First-principles data

We ran Stillinger-Weber (force field) on Cd4Zn2SeS3Te2 (space group C2) (under biaxial strain of -1.5% in the (001) plane) and found that its lowest Γ-point phonon frequency excluding acoustic modes (imaginary reported as negative) is 75.18 cm⁻¹. When ordered In0.4Al0.6As0.6Sb0.4 (space group Imm2) is calculated with DFT-r2SCAN, the lowest Γ-point phonon frequency excluding acoustic modes (imaginary reported as negative) is 38.29 cm⁻¹. We ran DFT-r2SCAN on Sr2CdO3 (space group Immm) and found that its lowest Γ-point phonon frequency excluding acoustic modes (imaginary reported as negative) is 73.57 cm⁻¹. When MgAl2O4 spinel (space group Fd-3m) (+2.4% [111] uniaxial strain, lateral dimensions fixed) is calculated with DFT-PBEsol, the lowest Γ-point phonon frequency excluding acoustic modes (imaginary reported as negative) is 246.0 cm⁻¹, the ε∞ (isotropic average) is 3.140, the directionally averaged long-wavelength refractive index is 1.772 and the birefringence (ne − no) is 0.012. In experiments on unstrained MgAl2O4 (Fd-3m), the electronic permittivity is 2.96 (square of refractive index). In experiments on unstrained MgAl2O4 (spinel, Fd-3m), the refractive index is 1.727 (mean index). We ran MACE-MPA-0 (machine-learned potential) on ScAu2Zn (space group P4/mmm) and found that its lowest Γ-point phonon frequency excluding acoustic modes (imaginary reported as negative) is 60.32 cm⁻¹. When SnO (space group Pmn2_1) is calculated with DFT (LDA), the lowest Γ-point phonon frequency excluding acoustic modes (imaginary reported as negative) is 100.1 cm⁻¹. When ZnNbF6 (space group P312) (+2.4% biaxial strain parallel to (0001), zero out-of-plane strain) is calculated with DFT-PBEsol, the lowest Γ-point phonon frequency excluding acoustic modes (imaginary reported as negative) is 105.2 cm⁻¹. We ran DFT-PBEsol on In2PbBr2I2 (space group C2/m) (+2.4% biaxial strain in the (100) plane, other dimensions held) and found that its lowest Γ-point phonon frequency excluding acoustic modes (imaginary reported as negative) is 23.30 cm⁻¹, its ε∞ (isotropic average) is 6.816 and its directionally averaged long-wavelength refractive index is 2.611. We ran SevenNet-l3i5 (machine-learned potential) on SbTlF6 (space group R-3) and found that its lowest Γ-point phonon frequency excluding acoustic modes (imaginary reported as negative) is 39.51 cm⁻¹. We ran rVV10 on NbTe2Br2 (space group P-1) and found that its lowest Γ-point phonon frequency excluding acoustic modes (imaginary reported as negative) is 55.71 cm⁻¹. We ran CHGNet 0.3.0 (machine-learned potential) on FeCo2Sb (space group I4/mmm) and found that its lowest Γ-point phonon frequency excluding acoustic modes (imaginary reported as negative) is -29.81 cm⁻¹. When VCo3S4 (space group P-43m) is calculated with DFT (LDA), the lowest Γ-point phonon frequency excluding acoustic modes (imaginary reported as negative) is 123.9 cm⁻¹. We ran DFT-r2SCAN on InGa2BN4 (space group Pm) and found that its lowest Γ-point phonon frequency excluding acoustic modes (imaginary reported as negative) is -347.3 cm⁻¹. We ran DFT-r2SCAN on CuAlS2 (space group P63/mmc) and found that its lowest Γ-point phonon frequency excluding acoustic modes (imaginary reported as negative) is 26.04 cm⁻¹, its ε∞ (isotropic average) is 6.266 and its directionally averaged long-wavelength refractive index is 2.503. Measurements on CuAlS2 (chalcopyrite, I-42d) find a refractive index of 2.4. When MgSeO4 (space group Pmn2_1) is calculated with PET-OMat-S (machine-learned potential), the lowest Γ-point phonon frequency excluding acoustic modes (imaginary reported as negative) is 111.9 cm⁻¹, the mean phonon thermal conductivity κph at a temperature of 300 K is 3.460 W/mK and the average lattice thermal conductivity of the isotopically pure crystal at 300 K is 3.486 W/mK. We ran DFT-PBEsol on FeCu2Al4 (space group I4/mmm) and found that its lowest Γ-point phonon frequency excluding acoustic modes (imaginary reported as negative) is 118.2 cm⁻¹. We ran PET-OMat-S (machine-learned potential) on W2GeC (space group P6_3/mmc) and found that its lowest Γ-point phonon frequency excluding acoustic modes (imaginary reported as negative) is 51.93 cm⁻¹. We ran SevenNet-0+D3(BJ) (machine-learned potential) on chalcopyrite-type ZnSnSb2 (+1.5% biaxial strain parallel to (110), zero out-of-plane strain) and found that its lowest Γ-point phonon frequency excluding acoustic modes (imaginary reported as negative) is 48.65 cm⁻¹. We ran DFT-r2SCAN on MgSc2GeO6 (space group R3) and found that its lowest Γ-point phonon frequency excluding acoustic modes (imaginary reported as negative) is 207.8 cm⁻¹, its ε∞ (isotropic average) is 3.983, its directionally averaged long-wavelength refractive index is 1.996 and its birefringence (ne − no) is -0.052. When Sr2OIBr (space group Ima2) is calculated with DFT-r2SCAN, the lowest Γ-point phonon frequency excluding acoustic modes (imaginary reported as negative) is 38.49 cm⁻¹, the ε∞ (isotropic average) is 3.386 and the directionally averaged long-wavelength refractive index is 1.840. We ran DFT-HSE06 on HfSn2O6 (space group P-31m) (+1.2% uniaxial strain parallel to [0001]) and found that its lowest Γ-point phonon frequency excluding acoustic modes (imaginary reported as negative) is 109.0 cm⁻¹. We ran DFT-PBEsol on In2GaPBi2 (space group P3m1) (remark: metallic, and in good metals electrons carry most of the heat; the lattice part leaves out scattering by electrons, so may be too high) and found that its lowest Γ-point phonon frequency excluding acoustic modes (imaginary reported as negative) is 23.13 cm⁻¹, its mean phonon thermal conductivity κph at a temperature of 300 K is 2.264 W/mK, its κL perpendicular to c at 300 K is 2.575 W/mK and its average lattice thermal conductivity of the isotopically pure crystal at 300 K is 2.267 W/mK. We ran SevenNet-l3i5 (machine-learned potential) on Li2CaOTe (space group P4/mmm) and found that its lowest Γ-point phonon frequency excluding acoustic modes (imaginary reported as negative) is 76.69 cm⁻¹. When SrPd2GaP (space group I4mm) is calculated with DFT-PBEsol, the lowest Γ-point phonon frequency excluding acoustic modes (imaginary reported as negative) is 76.42 cm⁻¹. When ordered In0.25Ga0.75P0.5Sb0.5 (space group Pm) is calculated with DFT-PBEsol, the lowest Γ-point phonon frequency excluding acoustic modes (imaginary reported as negative) is 13.27 cm⁻¹. We ran MEAM (force field) on MnCo (space group Pm-3m) (+3.6% biaxial strain parallel to (110), zero out-of-plane strain) and found that its lowest Γ-point phonon frequency excluding acoustic modes (imaginary reported as negative) is 188.6 cm⁻¹. We ran DFT-r2SCAN on V3Zn6Al2Ga (space group C2/m) (at 4 GPa) and found that its lowest Γ-point phonon frequency excluding acoustic modes (imaginary reported as negative) is 127.5 cm⁻¹. We ran DFT-r2SCAN on Ba10CaLa (space group I4/mmm) (under biaxial strain of -1% in the (100) plane) and found that its lowest Γ-point phonon frequency excluding acoustic modes (imaginary reported as negative) is 28.46 cm⁻¹. When Ti3Sn (space group Pm-3m) is calculated with PET-MAD-S 1.6 (machine-learned potential), the lowest Γ-point phonon frequency excluding acoustic modes (imaginary reported as negative) is 171.0 cm⁻¹. When cubic InN (under biaxial strain of +1.2% in the (001) plane) is calculated with DFT-r2SCAN, the lowest Γ-point phonon frequency excluding acoustic modes (imaginary reported as negative) is 443.5 cm⁻¹, the mean phonon thermal conductivity κph at a temperature of 300 K is 117.4 W/mK, the κL perpendicular to c at 300 K is 117.7 W/mK, the c-axis lattice thermal conductivity at 300 K is 116.9 W/mK and the average lattice thermal conductivity of the isotopically pure crystal at 300 K is 119.0 W/mK. Experimentally, unstrained InN (P63mc) has a thermal conductivity of 120 W/(m K) (295 K). Experimentally, unstrained InN (wurtzite, P63mc) has a thermal conductivity of 1 W/(cm K) (300 K). We ran DFT-PBEsol on ZnZrO3 (space group R3c) and found that its lowest Γ-point phonon frequency excluding acoustic modes (imaginary reported as negative) is 88.24 cm⁻¹, its ε∞ (isotropic average) is 5.059, its directionally averaged long-wavelength refractive index is 2.249 and its birefringence (ne − no) is -0.037. When ordered ScIn0.5Ga0.5O3 (space group P-3m1) (-3% [0001] uniaxial strain, lateral dimensions fixed) is calculated with SG4, the lowest Γ-point phonon frequency excluding acoustic modes (imaginary reported as negative) is 71.78 cm⁻¹.